First-principles data

FHHgO (Pmn21, orthorhombic), lattice parameters set to HCdOF values by GW (G0W0@r2SCAN) => calculated Eg^dir 1.773 eV
tetragonal O4SrW, under +4.5% shear between [001] and [100] by vdW-DF => calculated Eg^dir 4.233 eV
ordered GeSe0.25Te0.75 (Pmc21, orthorhombic), -1.5% (001) biaxial strain by HSE => calculated Eg^dir 0.755 eV
CuHg2GaTe4 (I-4) by TASK => calculated Eg^dir 0.368 eV
CaO3Se (P21/c, monoclinic), -1.5% (010) biaxial strain by LDA => calculated Eg^dir 4.387 eV
C2KO2Rb (Cmcm, orthorhombic), +3% axial strain in the [010] direction by mBJ => calculated Eg^dir 4.578 eV
C2H6Zn (P21/c, monoclinic) by HSE06+D3 => calculated Eg^dir 5.677 eV
Hg5ZnSTe5 (P3m1) by PBE0 => calculated Eg^dir 0.558 eV
HgMg5STe5 (Pmm2, orthorhombic) by HSE => calculated Eg^dir 2.129 eV, hole effective mass (harmonic mean over directions) 0.509 m_e
AlB3NP3 (Amm2, orthorhombic) by MN12-SX => calculated Eg^dir 1.112 eV
urea phase IV (CH4N2O), at a pressure of 0.5 GPa by RS-DDH => calculated Eg^dir 9.090 eV
Cs3RhF6 (R-3) by r²SCAN => calculated Eg^dir 2.780 eV
PbSnO3 (I4/mcm), -0.75% biaxial strain in the (001) plane by HSE => calculated Eg^dir 3.817 eV, E_strain 1.430 meV per atom, average in-plane stress (tensile positive) -2.055 GPa [measured: unstrained PbSnO3 (Fd-3m): band gap = 2.8 eV (powder, UV-vis diffuse reflectance)]
CdClCs2I3 (Immm, orthorhombic) by r2SCAN0 => calculated Eg^dir 4.074 eV
SeSnZn (R3m, rhombohedral), lattice parameters set to HgSnSe values by GGA-PBEsol (remark: doubtful) => calculated Eg^dir 0.637 eV
AgAlHg2Se4 (I-42m, tetragonal) by HSE => calculated Eg^dir 0.973 eV
CaI4Tl2 (C2/m, monoclinic) by GGA-PBEsol => calculated Eg^dir 3.014 eV
Mg3O8Si2Sn (C2/m, monoclinic), +1% (100) biaxial strain by HSE => calculated Eg^dir 3.602 eV, E_strain 1.310 meV per atom, average in-plane stress (tensile positive) 1.955 GPa
B5PAs4 (R3m) by HSE => calculated Eg^dir 3.415 eV, hole effective mass (harmonic mean over directions) 0.242 m_e
S3Sb2 (R-3c, rhombohedral) by HSE => calculated Eg^dir 1.921 eV, median energy of optical excitations 4.805 eV [measured: S3Sb2 (Pnma): smallest direct gap = 1.72 eV (single crystal, direct, optical absorption)]
Al6As3GaP4 (R3m, rhombohedral), +1.6% (0001) biaxial strain, out-of-plane dimension fixed by HSE => calculated Eg^dir 2.452 eV, E_strain 6.807 meV per atom, average in-plane stress (tensile positive) 3.157 GPa
CaPb2Te3 (Immm, orthorhombic), lattice parameters set to CaSn2Te3 values by HSE => calculated Eg^dir 1.810 eV
Cu2SnP2 (I-42d) by SOGGA11-X => calculated Eg^dir 1.038 eV
SbAlCl6 (C2/m), +1% biaxial strain in the (010) plane, other dimensions held by GW (G0W0@r2SCAN) => calculated Eg^dir 6.181 eV